Simulation summary

Crystal	Space group	System	observed	Theory	Remark	Result
In2GaAlO6	Cm	+3% biaxial strain in the (001) plane	-	GGA-PBEsol	-	theoretical bandgap energy 1.10 eV
SiGe	#44	-	-	Tersoff (force field)	-	K0 86 GPa
YGa3	Pm-3m	on the lattice of YAl3	-	PET-OMat-S (machine-learned potential)	-	K0 65 GPa
GaN	-	at p = 9 GPa	GaN (P63mc) at ambient pressure: volume = 11.52 Å³/atom (diffraction)	LDA	-	mean atomic volume 10.8 Å³ per atom
PbTiO3	Amm2	-	PbTiO3 (P4mm): volume = 12.63 Å³/atom (diffraction)	GGA-PBEsol	-	mean atomic volume 12.3 Å³ per atom
face-centered cubic Mo	-	-	-	LAK	-	density of states N(E) averaged over approximately EF ± 0.2 eV 1.272 states/eV per atom; ⟨vF⟩ 5.083 10⁵ m/s
SnGe5N8	#216	-	-	PET-MAD-S 1.6 (machine-learned potential)	without LO-TO splitting	maximum zone-center phonon frequency (no LO-TO splitting) 927 cm-1
Fe2PdCo	#156	-	-	PET-OMat-S (machine-learned potential)	-	formation energy from the elements 0.11 eV/atom
KNbH3	Pm-3m	+2% biaxial strain in the (111) plane, other dimensions held	-	GGA-PBE	-	nearest-neighbor distance averaged over all atoms 2.182 angstrom; smallest first-neighbour distance of hydrogen 2.019 angstrom; distance from H to its farthest first-shell neighbor 2.019 angstrom
LiZnN	#216	-	-	CHGNet 0.3.0 (machine-learned potential)	-	G_VRH 35.59 GPa; E_Hill 97.57 GPa; stiffness matrix element C11 207.8 GPa; stiffness matrix element C12 84.54 GPa; stiffness matrix element C44 24.22 GPa; Hill-averaged Poisson ratio 0.371
Al4PAs3	#215	uniaxially strained by +2% along [001]	-	PET-OMat-S (machine-learned potential)	-	strain-induced change in total energy 2.282 meV/atom; uniaxial stress (tension positive) 1.610 GPa
CsKF2	#123	-	-	PET-MAD-S 1.6 (machine-learned potential)	-	formation energy from the elements -2.86 eV/atom
TaNb2VO10	#6	uniaxially strained by -0.75% along [100]	-	PBE+D3(BJ)	doubtful	hole eff. mass (directional harmonic avg.) 2.279 m0
A-type Lu2O3	-	+1.5% biaxial strain in (0001), no Poisson relaxation	unstrained Lu2O3 (Ia-3): band gap = 5.5 eV	HSE06@PBE	-	theoretical minimum direct energy gap 5.609 eV
SnC3	#115	-	-	BLYP	-	stiffness matrix element C33 406.4 GPa; stiffness matrix element C44 65.34 GPa; Hill-averaged Poisson ratio 0.256; empirical Vickers hardness estimate 14.30 GPa; longitudinal acoustic velocity (polycrystalline average) 7.085 km s⁻¹; polycrystalline transverse sound velocity 4.060 km s⁻¹
KCuNbN2	#115	biaxial ε∥ = -0.8%, (100) plane	-	PET-MAD-S 1.6 (machine-learned potential)	-	mean atomic volume 17.0 Å³ per atom
MgTiO3	#15	-	MgTiO3 (geikielite, R-3): band gap = 3.7 eV	LDA+U	-	theoretical minimum direct energy gap 3.695 eV
wurtzite GaSb	P63mc	-	-	LDA	-	mean atomic volume 28.0 Å³ per atom
Sr5V5Si6	Cm	-	-	GGA-PBEsol	-	average distance from the V site to the atoms in its nearest-neighbour shell 2.511 angstrom
Sn3Si7	#160	-2.4% biaxial strain in (0001), no Poisson relaxation	-	PET-OMat-S (machine-learned potential)	-	min. optical phonon freq. at Γ (imag. as negative) 43.36 cm-1
WTiO4	#65	uniaxial strain ∥ [001]: +2.4%, transverse dimensions constant	-	GGA-PBE	-	nearest-neighbor distance averaged over all atoms 2.006 angstrom; smallest first-neighbour distance of oxygen 1.982 angstrom; distance from O to its farthest first-shell neighbor 2.047 angstrom
NbMnB4	#47	-	-	GGA-PBE	-	density of states N(E) averaged over approximately EF ± 0.4 eV 0.405 states/eV per atom; maximum atom-resolved spin moment 2.144 μB
WSiAs	#129	lattice fixed to that of NbSiAs	-	GGA-PBEsol	-	min. optical phonon freq. at Γ (imag. as negative) 104.7 cm-1
GaAl3O6	R32	-	-	GGA-PBEsol	-	mean atomic volume 8.9 Å³ per atom
Ag2InAlSe4	#40	-	-	PBE+D3(BJ)	doubtful: it includes the strain energy of another functional's geometry	formation energy from the elements -0.41 eV/atom
thortveitite (Sc2Si2O7)	-	biaxial ε∥ = +2%, (001) plane	unstrained Sc2Si2O7 (C2/m): volume = 11.47 Å³/atom (diffraction)	rigid-ion Morse (force field)	-	mean atomic volume 11.9 Å³ per atom
Cs4BiNbBr12	#166	-	-	r²SCAN	-	hole eff. mass (directional harmonic avg.) 2.303 m0
AlBN2	#156	biaxial ε∥ = +4.5%, (0001) plane	-	GGA-PBEsol	-	ε(0) 13.5
In3GaN4	Pm-3m	-	-	GGA-PBE	-	longitudinal acoustic velocity (polycrystalline average) 6.111 km s⁻¹; polycrystalline transverse sound velocity 3.512 km s⁻¹; Debye characteristic temperature from elastic data 502.1 K
Pb2SiSe4	#14	+1.5% biaxial strain in (001), no Poisson relaxation	-	GFN1-xTB (tight binding)	-	strain-induced change in total energy 2.455 meV/atom; average in-plane stress (σxx + σyy)/2 (tensile > 0) 0.972 GPa
CdHgPbSe3	#174	-	-	GGA-PBE	-	mean atomic volume 28.4 Å³ per atom
NaNbO2	#166	-	NaNbO2 (P63/mmc): volume = 11.01 Å³/atom (diffraction)	GGA-PBE	-	mean atomic volume 11.2 Å³ per atom